First-principles data

[PET-OMAD-S (machine-learned potential)] Zr2Hf3C2N3 in Cm, substitutional Cl on the C site (next to 3 Hf and 3 Zr), substituted fraction x = 1/6: substitution energy = 1.44 eV
[MACE-MPA-0 (machine-learned potential)] MgBi4O8 (magnesium bismuth oxide) in P-1: incompressibility = 77 GPa
[r2SCAN+rVV10] ScGa2Al3N6 (scandium gallium aluminum nitride) in P3m1, substitutional S on the N site (site 4 of 6), substituted fraction x = 1/18: substitution energy = 2.77 eV
[GGA-PBEsol] HfPtZn in P-62m: density of electronic states g(E) within roughly 0.4 eV on either side of the Fermi level = 0.570 states/eV per atom, isotropic shear modulus μ (Hill approximation) = 55.98 GPa, Hill Young's modulus EH = 151.3 GPa, C11 = 260.0 GPa, C12 = 140.2 GPa, C13 = 147.7 GPa
[r2SCAN+rVV10] La-Ir-Rh compound La3Ir7Rh2 in C2/m: density of electronic states g(E) within roughly 0.4 eV on either side of the Fermi level = 0.824 states/eV per atom
[HSE] Ir-Pt-Sn compound IrPtSn4 in P4/mmm, (101) slab, 14.8 Å thin film: density of electronic states g(E) within roughly 0.2 eV on either side of the Fermi level = 0.228 states/eV per atom
[DFT-LDA] SiGe2 in C2221 (remark: doubtful: it includes the strain energy of another functional's geometry): heat of formation = 0.14 eV per atom
[r²SCAN] Nb3WCN3 in P3m1, (11-20) surface, 4.4 Å film: E_surf = 3.32 J m⁻²
[r2SCAN+rVV10] WSnZr2S6Se2 in Cm: atomic volume = 22.8 Å3/atom
[DFT-LDA] Cd3MgSTe3(11-20) slab in P3m1, 8.9 Å thin film: ionisation energy = 5.68 eV
[r²SCAN] Mo-Ni compound MoNi5 in F-43m, substitutional Fe on the Mo site, substituted fraction x = 1/4 (remark: doubtful): substitution energy = 0.48 eV
[GGA-PBEsol] Sn2TiO4 (tin titanium oxide) in P42/mbc, substitutional Ga on the Sn site, substituted fraction x = 1/8: net magnetic moment of the simulation cell (spin only) = 1 Bohr magnetons, maximum atom-resolved spin moment = 0.132 Bohr magnetons
[HSE] Sc2PBi(11-20) slab in P63/mmc, 9.4 Å thin film (remark: doubtful: it includes the strain energy of another functional's geometry): E_surf = 1.16 J m⁻²
[r²SCAN] Ca-Ag-Zn compound CaAg8Zn4 in C2/m: density of electronic states g(E) within roughly 0.4 eV on either side of the Fermi level = 0.327 states/eV per atom
[r²SCAN] K2CeAg2S4 (potassium cerium silver sulfide) in C2/m: volumetric mass density = 4.229 g/cm3, average nearest-neighbor distance = 2.719 angstrom, lattice constant a = 14.95 angstrom, lattice parameter b = 4.130 angstrom, lattice parameter c = 7.649 angstrom, conventional unit cell angle β = 110.7 deg
[HSE] Pb4SnS5 (lead tin sulfide) in R-3m, (11-20) slab, 4.2 Å thin film: calculated band gap = 2.15 eV; vs measured: bulk Pb0.8Sn0.2S (alloy, Pnma): band gap = 1.22 eV (295 K, diffuse reflectance)
[HLE17] Ba5O4 in I4/m, (101) surface, 9.3 Å film: ionisation energy = 2.47 eV
[N12] Nb-Pt-Zn compound NbPt12Zn3 in P4/mmm, substitutional Au on the Pt site (site 1 of 5), substituted fraction x = 1/24: density of electronic states g(E) within roughly 0.4 eV on either side of the Fermi level = 0.671 states/eV per atom
[GGA-PBEsol] FeF2 (iron fluoride) in C2/m (remark: not the ground state): atomic volume = 12.3 Å3/atom; vs measured: FeF2 (P42/mnm): volume = 12.17 Å³/atom (diffraction)
[HSE] Si2C(100) slab in I-4m2, 8.1 Å thin film (remark: doubtful: it includes the strain energy of another functional's geometry): E_surf = 1.66 J m⁻²
[GGA-PBEsol] Ta-Nb compound TaNb11, (001) surface slab, approximately 15 Å thick: density of electronic states g(E) within roughly 0.2 eV on either side of the Fermi level = 1.123 states/eV per atom
[r²SCAN] Fe-Pd-Cu compound FePd3Cu in Cmcm, (100) slab, 5.8 Å thin film: E_surf = 1.82 J m⁻²
[r2SCAN+SOC] Ti-Ir-Pt compound Ti3Ir2Pt in P4/mmm, (110) slab, 8.1 Å thin film: work function = 4.26 eV
[GGA-PBEsol] Ag4TeO5 in I4/m: frequency of the lowest Γ-point optical mode (negative values denote imaginary frequencies) = 64.28 cm⁻¹
[HSE] Co-Ga-Al compound Co5Ga4Al in P4/mmm (remark: doubtful: it includes the strain energy of another functional's geometry): heat of formation = -0.14 eV per atom
[HSE] Al5BN3As3 in P3m1, substitutional Si on the As site (site 3 of 3), substituted fraction x = 1/12: density of electronic states g(E) within roughly 0.4 eV on either side of the Fermi level = 0.079 states/eV per atom
[HSE] Cu2SiSe3(010) slab in Imm2, 11.5 Å thin film: calculated minimum direct band gap = 0.676 eV
[r²SCAN] SbGaO2S in P4mm: calculated band gap = 1.21 eV
[HSE] CoI3 in C2/m, neutral H interstitial, 32-atom cell, I-rich (remark: doubtful: it includes the strain energy of another functional's geometry): E_form = 0.80 eV
[TASK] 6H-ZnS in P63mc, substitutional Re on the Zn site (site 1 of 3), substituted fraction x = 1/18: net magnetic moment of the simulation cell (spin only) = 1 Bohr magnetons, maximum atom-resolved spin moment = 0.608 Bohr magnetons
[GGA-PBEsol] L21 AlCo2Zr, substitutional Pb on the Al site, substituted fraction x = 1/8: substitution energy = 1.84 eV
[vdW-DF3-opt2] B3AlNAs2P in Amm2 (remark: doubtful: it includes the strain energy of another functional's geometry): heat of formation = -0.24 eV per atom